Computed values

KBr in Pm-3m by r2SCAN => volume 31.4 Å³/atom; vs experiment: KBr (Fm-3m): volume 35.69 Å³/atom (diffraction)
Na11Te4F3 in I-4m2 by r2SCAN, of the electrons alone, at long wavelengths => refractive index 1.962, birefringence 0.004
ε-Ni3N by r2SCAN => volume 9.6 Å³/atom
KCuTe in P6_3/mmc by r2SCAN (remark: without LO-TO splitting) => highest zone-center phonon frequency 177 cm-1
CsCuMgTe2 in I-4m2 by r2SCAN+rVV10 => density 5.12 g/cm³, energy above competing phases 13 meV/atom, cohesive energy 3.25 eV/atom
IrSbAs in P2_1/c by r2SCAN, of the electrons alone, at long wavelengths => refractive index 4.671, birefringence 0.267
LaYb in Pm-3m by r2SCAN with the coupling to phonons => Sommerfeld coefficient γ in r2SCAN 12.92 mJ/(mol K²)
Bi2IBr in C2/m by r2SCAN+D4 => formation energy -0.44 eV/atom
K2PdS2 in Immm by HSE06 => calculated least direct gap 2.82 eV
TbPdCuP2 in I-4m2 by r2SCAN => volume 15.8 Å³/atom
BiCuOI2 in P4/nmm by HSE06 => calculated band gap 1.00 eV
NaCaAl4 in F-43m by PBEsol => volume 20.6 Å³/atom